Calculated properties

At the PET-OMat-S (machine-learned potential) level, Fe₉Al₂In (P-3m1) shows a Voigt–Reuss–Hill shear modulus of 53.29 GPa, a Hill Young's modulus EH of 141.3 GPa, an elastic constant C11 of 250.8 GPa, an elastic constant C12 of 92.86 GPa, an elastic constant C13 of 63.05 GPa and an elastic constant C33 of 279.7 GPa.

According to rVV10, ZrS2 (P63mc) has a volume per atom of 23.4 Å³ per atom.

According to PET-OMat-S (machine-learned potential), Pt₅Ni₄Ag (P4/mmm) has a bulk modulus of 194 GPa.

At the PBEsol+DMFT level, Li₇Ni₂ (P-31m) (lattice fixed to that of Li₇Au₂) shows a maximum long-time d-shell magnetic moment in the paramagnetic phase of 0.286 Bohr magnetons, a maximum short-time (τ = 0) d-shell moment of 0.948 Bohr magnetons and a mass enhancement factor of 1.682.

According to MACE-MPA-0 (machine-learned potential), NbIr2 (C2/m) (on the lattice of CrIr2) has a bulk modulus of 622 GPa.

According to DFT (LDA), Ir₂VAl (Fm-3m) has a heat of formation of -0.55 eV per atom.

According to DFT-PBEsol, Cd₆ZnS₂Se₅ (R3m) (-2.4% biaxial strain parallel to (0001)) has a calculated smallest valence-to-conduction band gap at the same k-point of 0.481 eV.

At the PBEsol+DMFT level, La₆Co₂Pt (P-31m) shows a maximum long-time d-shell magnetic moment in the paramagnetic phase of 0.050 Bohr magnetons, a maximum short-time (τ = 0) d-shell moment of 1.382 Bohr magnetons and a mass enhancement factor of 1.027.

According to hybrid DFT (HSE06), Rb2CdTiO4 (I-4) has a heat of formation of -2.11 eV per atom.

At the DFT (r2SCAN) level, Hf5Os4Co (P4/mmm) (+3% biaxial strain in the (001) plane, other dimensions held) shows a calculated band gap of 0.00 eV.

At the DFT (r2SCAN) level, VSn₂ (P6₄22) shows a mean density of states in a window of roughly ±0.2 eV centred on EF of 0.243 states/eV per atom, a DOS spin polarization near EF of -87.42 % and a max. atomic spin moment ms of 1.192 Bohr magnetons.

At the SCAN level, BaGa₂Se₄ (Cccm) (+2.25% biaxial strain parallel to (010)) shows an electron effective mass of 0.41 m0.

At the GAM level, BWO (Aea2) (-4.5% biaxial strain parallel to (001)) shows a directionally averaged hole effective mass (harmonic mean) of 2.961 m0.

At the OFR2 level, CaMg₅GaSn (C2/c) shows a heat of formation of -0.22 eV per atom.

At the PBEsol+U level, cubic barium plumbate shows a volume per atom of 15.7 Å³ per atom. Experimentally, BaPbO3 (C2/m) has a volume of 15.47 Å³/atom (diffraction).

At the DFT (r2SCAN) level, HgZnSeTe (P1) (P1 order with 58% unlike pairs) shows a volume per atom of 28.8 Å³ per atom.

At the r²SCAN-L level, gallium ferrite (P6₃/mmc) (up-up-down-down spin configuration) shows a magnetic moment of 0.00 μB/atom. When FeGaO3 (orthorhombic Pc2_1n, Pna21) is measured, the saturation moment per atom is 0.09 μB (ceramic, 5 K, vibrating sample magnetometry).

According to PBEsol+DMFT, Fe₁₃Ge₃ (Pm-3m) (ε_[111] = -3%, uniaxial) has a maximum long-time d-shell magnetic moment in the paramagnetic phase of 2.282 Bohr magnetons and a maximum short-time (τ = 0) d-shell moment of 2.554 Bohr magnetons.

According to BEEF-vdW, Ag₅CoAl₄ (P4/mmm) (lattice fixed to that of Ir₅CoAl₄) has a mean density of states in a window of roughly ±0.2 eV centred on EF of 0.424 states/eV per atom, a DOS spin polarization near EF of -46.79 % and a max. atomic spin moment ms of 1.323 Bohr magnetons.

According to PET-OMAD-S (machine-learned potential), Hf₅Ru₃ (P4/mmm) (lattice fixed to that of Ti₅Ru₃) has a Voigt–Reuss–Hill shear modulus of 135.3 GPa, a Hill Young's modulus EH of 357.7 GPa, an elastic constant C11 of 536.6 GPa, an elastic constant C12 of 239.2 GPa, an elastic constant C13 of 249.5 GPa and an elastic constant C33 of 468.7 GPa.

According to DFT (r2SCAN), Sr₂UCdO₆ (Fm-3m) has a heat of formation of -2.84 eV per atom.

At the DFT-PBEsol level, Zr₃VC₃N (R3m) shows a lowest optical phonon frequency at Γ (imaginary shown as negative) of 127.4 cm^-1.

According to mBEEF, CdI₃ (C2) (+2.4% biaxial strain parallel to (100), zero out-of-plane strain) has a directionally averaged hole effective mass (harmonic mean) of 1.823 m0 and a median optical transition energy E_med of 5.329 eV.

According to hybrid DFT (HSE06), cubic perovskite strontium ferrate(IV) (+2% biaxial strain parallel to (001)) has a magnetic moment of 0.80 μB/atom. When unstrained SrFeO3 (Pm-3m) is measured, the saturation moment per atom is 0.7 μB (in a saturating field, 4 K, pulsed-field magnetization along [111]).

At the hybrid DFT (HSE06) level, Ba₂LaNbO₆ (C2/m) shows a calculated smallest valence-to-conduction band gap at the same k-point of 4.729 eV.

According to DFT (LDA), Mo₄CrW₅Co₂ (C2/m) has a mean density of states in a window of roughly ±0.4 eV centred on EF of 1.253 states/eV per atom.

According to DFT (r2SCAN), Li2MnSiSe4 (I-42m) (+1.5% biaxial strain in the (001) plane) (remark: doubtful) has a directionally averaged hole effective mass (harmonic mean) of 0.766 m0.

At the r²SCAN+D3(BJ) level, C₁₀H₄Cl₄N₂O₂ (C2/c) (P = 6 GPa) shows a first-shell C bond distance (max.) of 1.457 Å and a change in cell volume of -20.23 %.

At the rev-vdW-DF2 level, Ge₂Ga₂Te₅ (P-3m1) shows a mean density of states in a window of roughly ±0.2 eV centred on EF of 0.382 states/eV per atom.

At the rMS-RPBEl level, Zr8In4Cd3Ga (I4/mmm) (-1% uniaxial strain along [001]) shows a calculated band gap of 0.00 eV.

At the TASK level, YCuO₃ (Pm-3m) shows a mean density of states in a window of roughly ±0.2 eV centred on EF of 0.192 states/eV per atom.

At the HSE06+D3 level, C16H11ClO (P1) shows a volume per atom of 10.3 Å³ per atom. Experiment gives it a volume of 10.22 Å³/atom (100 K, diffraction).